Calculated properties

Compound & Space group & System & Method & Remark & Result & measured \\
\hline
ZnIn6P5As2 & C2 & middle pair & DFT (LDA) & - & computed widest gap in the density of states around E_F 0.202 eV; computed E_LUMO − E_HOMO 0.000 eV & - \\
MnFeHfSi2 & I-4m2 & (100) surface, 3.7 Å film & HLE17 & - & net spin moment 0.91 μB per atom & - \\
SnSiGe₂ & P-4m2, #115 & - & rev-vdW-DF2 & - & computed E_LUMO − E_HOMO 0.000 eV & - \\
PbBiO2F & P21/m & (001) surface, 14.4 Å film & hybrid DFT (HSE06) & - & ionization potential (IP) 5.16 eV & - \\
MgBa₂B₂S₆ & C2/m, #12 & - & hybrid DFT (HSE06) & - & computed energy band gap 2.77 eV & - \\
Ta3TiMn8Al4 & Pm-3m & - & DFT-PBEsol & - & ρ 9.137 g cm⁻³; mean nearest-neighbour (NN) spacing 2.555 angstrom; a-axis lattice constant 5.914 angstrom; average distance d_avg from Ti to the 8 nearest atoms 2.550 angstrom; average distance d_avg from Ta to the 8 nearest atoms 2.565 angstrom & - \\
Ba₂OFAt & C2/m, #12 & neutral Ba monovacancy (5-fold site), periodic cell with 30 atoms & hybrid DFT (HSE06) & - & computed widest gap in the density of states around E_F 2.925 eV; computed E_LUMO − E_HOMO 0.509 eV; net spin magnetisation per cell 2 μ_B; highest spin magnetic moment among all atomic sites 0.877 μ_B & - \\
In₅P₂As₂Sb & Cm, #8 & - & DFT (r2SCAN) & - & formation enthalpy -0.34 eV atom⁻¹ & - \\
Ga₂Co(010) surface & Fddd, #70 & 4.3-Å-thick slab & hybrid DFT (HSE06) & - & work function φ 4.52 eV & - \\
LaH₂I & R-3m, #166 & two-dimensional structure, layer count 1 & MGGAC & - & computed energy band gap 2.89 eV & - \\
KIO2F2 & Pca21 & - & SevenNet-l3i5 (machine-learned potential) & - & volume 18.5 A^3/atom & volume = 17.53 Å³/atom (diffraction) \\
Zn₄Pt₅W & P4/mmm, #123 & - & hybrid DFT (HSE06) & - & N(E) within ~0.2 eV of E_F 0.248 states/eV per atom & - \\
Al₄NiRh₂Ru(110) surface & P4mm, #99 & 8.4-Å-thick slab & DFT-PBEsol & - & work function φ 4.87 eV & - \\
Pd2AuAgSn4 & P-3m1 & neutral Au vacancy, 32-atom cell & r2SCAN+SOC & - & N(E) within ~0.4 eV of E_F 0.408 states/eV per atom & - \\
Pt₄Zr₃ & R-3, #148 & Pt-site Co (site 1 of 3), substitution level 1/16 & TM & - & N(E) within ~0.4 eV of E_F 0.673 states/eV per atom & - \\
Sc4ZnN3 & P63/mmc & - & DFT (r2SCAN) & - & N(E) within ~0.4 eV of E_F 0.362 states/eV per atom & - \\
Co₅Ru₄ & I4/mmm, #139 & - & MS1 & - & N(E) within ~0.4 eV of E_F 0.991 states/eV per atom; spin polarisation near the Fermi level 0.83 %; highest spin magnetic moment among all atomic sites 1.777 μ_B & - \\
CrCoS₂Br₂ & P2₁/m, #11 & - & r2SCAN+rVV10 & - & average layer spacing d_avg 7.925 angstrom & - \\
Sn₈Ge₂S₉Se & P1, #1 & neutral S monovacancy (site 9 of 9), 40-atom simulation cell, with respect to the elemental phases & DFT-PBEsol & - & E_form 2.21 eV & - \\
Sn3C5 & P-43m & - & DFT-PBEsol & - & N(E) within ~0.4 eV of E_F 0.232 states/eV per atom & - \\
CrV₈(101) surface & I4/mmm, #139 & 11.1-Å-thick slab & HISS & doubtful: it includes the strain energy of another functional's geometry & surface energy σ 2.74 J/m^2 & - \\
MnLiAgAsTe₄ & I-4, #82 & - & AM05 & doubtful: it includes the strain energy of another functional's geometry & formation energy referenced to the I-42m phases of AgLi₂AsTe₄ and AgMn₂AsTe₄ -43.73 meV atom⁻¹ & - \\
In₅P₂Sb₃ & Cm, #8 & neutral P monovacancy (site 1 of 2), 40-atom simulation cell, with respect to the elemental phases & r2SCAN+D4 & doubtful & E_form 2.09 eV & - \\
Y₆N₅F(010) surface & C2/m, #12 & 15.5-Å-thick slab & HSE12s & - & computed energy band gap 0.00 eV & - \\